DFT results

- InSn (P4/mmm), 1 + 1 superlattice: WC volume 26.4 Å³ per atom
- InGaSe3 (R3m): r²SCAN computed band gap 0.77 eV
- HfTiGe2O8 (P2/c), m/n superlattice, m = 2, n = 2: r²SCAN onset of strong absorption (10 per μm) 3.169 eV, reflectance at 589 nm 16.40 %, refractive index at 589 nm 2.361, extinction coefficient at 589 nm 0.000, refractive index at 193 nm 2.314, extinction coefficient at 193 nm 1.065
- ScZrP2 (R-3m): SG4 computed band gap 0.00 eV
- LaCo2BC (I4mm): r²SCAN volume 12.6 Å³ per atom
- YGa2 (C2/m): PET-OMAD-S (machine-learned potential) formation energy -0.60 eV per atom [experiment: YGa2 (P6/mmm): formation enthalpy -204 kJ/mol (give or take 0.024, by direct synthesis calorimetry)]
- Zr2Cu2SiGeP2 (P-4m2), m/n superlattice, m = 1, n = 1: r²SCAN density of states within about 0.4 eV of the Fermi level 0.166 states/eV per atom
- Y4PTeSe2 (P2/m): PBEsol formation energy -1.73 eV per atom